Formula; Symmetry; Case; Theory; Remark; Result; experimental value
Ta2Ti2CN; Pm; -; MACE-MPA-0 (machine-learned potential); -; E_form -0.9 eV atom⁻¹; -
CuAu-ordered InGaP2; P-4m2; -; DFT (PBEsol); -; "c33 113.4 GPa; c44 52.28 GPa"; -
calcium iron fluoride (CaFeF5); P2_1/c; -; PBE+U; -; magnetic moment 0.0 μB per atom; -
AsTe; Fm-3m; biaxially strained by -0.5% in the (001) plane; rev-vdW-DF2; -; lowest Γ-point phonon frequency excluding acoustic modes (imaginary reported as negative) 135.4 cm⁻¹; -
Ti-Au-Cu compound TiAuCu2; P4/mmm; -3% (001) biaxial strain, out-of-plane dimension fixed; MACE-MPA-0 (machine-learned potential); -; "strain energy per atom 25.73 meV/atom; avg. in-plane stress (+ = tension) -10.27 GPa"; -
ruthenium cobalt iridium silicide (RuCoIr2Si8); P2/m; -; DFT (PBE); -; average volume per atom 15 Å³/atom; -
SiC; P3m1; -; PW91; -; calculated lowest direct band-gap energy E_dir 2.950 eV; SiC (3C, F-43m): smallest direct gap = 5.8 eV (X5v-X1c critical point transition, assigned with band calculation, reflectivity)
zirconium hafnium niobium nitride (ZrHf2Nb2N5); R3m; fixed ZrTi2Nb2N5 cell; DFT-LDA; doubtful; density of electronic states g(E) within roughly 0.2 eV on either side of the Fermi level 0.323 states/eV per atom; -
nickel tungsten oxide (NiWO4); P2/c; spin-paired calculation; B3LYP; -; calculated bandgap 0.0 eV; NiWO4 (monoclinic wolframite, P2/c): band gap = 3.0 eV (powder, 300 K, optical absorption)
TaNbS5; I4mm; -; DFT (PBE); -; E_form -0.5 eV atom⁻¹; -
ordered Hf0.5Zr0.5S2; P2_1/m; -; DFT (PBEsol); -; average volume per atom 20 Å³/atom; -
PbMgSSe; R3m; -; BLYP; -; E_form -1.1 eV atom⁻¹; -
VSeTe; -; sheet, on the lattice of MoSeTe; DFT (PBE); -; ionization energy 5.1 eV; -
TiGeO4; R-3m; -; r2SCAN meta-GGA; -; calculated bandgap 4.5 eV; -
ordered MoSi0.5Ge1.5; Pm; biaxially strained by +3% in the (001) plane; r2SCAN meta-GGA; -; "lattice parameter along the a axis 6.466 Å; unit-cell parameter b 3.531 Å; lattice constant c 8.417 Å; calculated density 7.567 g cm⁻³; avg. NN distance r_NN 2.604 Å; shortest Si–neighbor distance in the first coordination shell 2.537 Å"; -
thortveitite-type Sc2Si2O7; -; biaxially strained by +3% in the (001) plane; PET-MAD-S 1.6 (machine-learned potential); -; average volume per atom 12 Å³/atom; unstrained Sc2Si2O7 (C2/m): volume = 11.47 Å³/atom (diffraction)